DFT results

- sulvanite-type Cu3TaS4 [P-43m, No. 215]: HSE06 hybrid DFT calculated band gap 2.97 eV [lab value: optical gap = 2.7 eV (at an unstated temperature, by optical absorption)]
- α-SnS [Pnma, No. 62]: r²SCAN+rVV10 calculated band gap 0.98 eV [lab value: band gap = 1.05 eV (alpha-SnS, orthorhombic Pnma)]
- MoClF2 [Cc, No. 9]: r²SCAN+U calculated band gap 3.45 eV
- rubidium bismuth bromide Rb3Bi2Br9 [R3, No. 146]: HSE06 hybrid DFT calculated band gap 4.17 eV [lab value: Rb3Bi2Br9 (orthorhombic, Pnma): band gap = 2.62 eV]
- Tl3PS3 [R3m]: HSE06 hybrid DFT calculated band gap 1.16 eV
- SrSc2Pt3 [P6/mmm]: r2SCAN meta-GGA calculated band gap 0.00 eV
- Be2SiO4 [I-42d, No. 122]: HSE06 hybrid DFT calculated band gap 8.05 eV [lab value: Be2SiO4 (R-3): band gap = 8.5 eV (single crystal, 300 K, estimate from VUV reflection and luminescence excitation spectra)]
- strontium calcium bromide Sr2CaBr6 [Pnnm, No. 58]: r2SCAN meta-GGA calculated band gap 5.29 eV
- CrSbO3 [R-3]: HSE06 hybrid DFT calculated band gap 3.83 eV
- indium fluoride InF [Fddd, No. 70]: r²SCAN+rVV10 calculated band gap 0.70 eV
- RhSbTe [Pca21, No. 29]: HSE06 hybrid DFT calculated band gap 0.66 eV
- thallium strontium bromide TlSrBr3 [Cmcm, No. 63]: HSE06 hybrid DFT calculated band gap 4.46 eV